Computed values

Q: What does optB88-vdW give for TaSe2 (space group P63/mmc) (at 4 GPa)?
A: The density of states within about 0.2 eV of the Fermi level is 0.829 states/eV per atom.

Q: What does WC give for α-germanium?
A: The volume is 23 Å³/atom.
As measured, it has a volume of 22.64 Å³/atom (298 K, diffraction).